DFT results

We ran PBEsol on niobium monophosphide (NbP) (No. 63) and found that its volume is 14.9 Å³ per atom.

When Sn1 Sr1 (No. 63) is calculated with PBEsol, the volume is 33.7 Å³ per atom. When it is measured, the volume is 34.25 Å³/atom (diffraction).

We ran SevenNet-0 (machine-learned potential) on ZrRuPtSi2 (I-4m2) and found that its volume is 15.9 Å³ per atom.

When rocksalt calcium sulphide is calculated with PBE, the volume is 23.3 Å³ per atom. In the lab, CaS (Fm-3m) shows a volume of 23.03 Å³/atom (diffraction).

When ferroelectric LiNbO3 (R3c) (at 4 GPa) is calculated with PET-OMAD-S (machine-learned potential), the volume is 10.2 Å³ per atom. In the lab, LiNbO3 (R3c) at ambient pressure shows a volume of 10.61 Å³/atom (293 K, diffraction).

When BaCd3F8 (Pm-3m) is calculated with PBEsol, the volume is 14.5 Å³ per atom.

We ran PBEsol on O3-NaCoO2 (R-3m) (at 5 GPa) and found that its volume is 9.0 Å³ per atom.

We ran EAM (force field) on molybdenum (Mo) (No. 229) and found that its volume is 15.6 Å³ per atom. In experiments on Mo (Im-3m), the volume is 15.57 Å³/atom (diffraction).

We ran SevenNet-l3i5 (machine-learned potential) on As1 C1 Hf1 Zr1 (No. 156) (remark: doubtful: it relaxed to a cell whose proportions differ from the given one's by over 8%) and found that its volume is 16.4 Å³ per atom.

We ran PET-OMAD-S (machine-learned potential) on Br1 I3 Li4 (No. 221) and found that its volume is 24.3 Å³ per atom.

When Ca1 Ge1 Mg1 (No. 216) is calculated with PBEsol, the volume is 25.2 Å³ per atom.

When indium metal (In) (No. 139) (-1.2% uniaxial strain parallel to [100]) is calculated with LDA, the volume is 25.0 Å³ per atom. Experimentally, unstrained In (I4/mmm) has a volume of 25.49 Å³/atom (diffraction).

We ran PET-OMAD-S (machine-learned potential) on In4 N3 Sb1 (No. 215) and found that its volume is 19.4 Å³ per atom.

When tantalum trialuminide (TaAl₃) (No. 123) is calculated with EAM (force field) (remark: doubtful: it relaxed to a cell whose proportions differ from the given one's by over 8%), the volume is 17.2 Å³ per atom. In the lab, TaAl3 (I4/mmm) shows a volume of 15.75 Å³/atom (293 K, diffraction).

We ran rSCAN on HfPtSi (F-43m) (+1.5% biaxial strain in the (111) plane) and found that its volume is 18.9 Å³ per atom. Experiment gives unstrained HfPtSi (Pnma) a volume of 15.91 Å³/atom (diffraction).

When Al1 Mo1 Ru2 (No. 225) is calculated with r2SCAN, the volume is 14.0 Å³ per atom.

We ran LDA on Zn2SeTe (P-4m2) and found that its volume is 24.5 Å³ per atom.

We ran PBEsol on C1 Ru1 Ti1 W1 (No. 186) and found that its volume is 12.4 Å³ per atom.

When antifluorite Na2Se (Fm-3m) (at 0.5 GPa) is calculated with PBEsol, the volume is 25.3 Å³ per atom. As measured, Na2Se (Fm-3m) at ambient pressure has a volume of 26.31 Å³/atom (diffraction).

When rocksalt scandium monoselenide (No. 225) is calculated with PBE, the volume is 20.5 Å³ per atom. When ScSe (Fm-3m) is measured, the volume is 20.09 Å³/atom (diffraction).

When CsCl-type BeNi is calculated with MS2, the volume is 8.5 Å³ per atom.

We ran PBEsol on B2AsSb (R3m) (-3% uniaxial strain along [0001]) and found that its volume is 15.4 Å³ per atom.

We ran GFN1-xTB (tight binding) on hcp titanium (biaxial ε∥ = -1.2%, (0001) plane) and found that its volume is 18.0 Å³ per atom. As measured, unstrained Ti (P63/mmc) has a volume of 17.66 Å³/atom (diffraction).

We ran PET-OMAD-S (machine-learned potential) on Hg1 Te2 Zn1 (No. 115) and found that its volume is 31.2 Å³ per atom.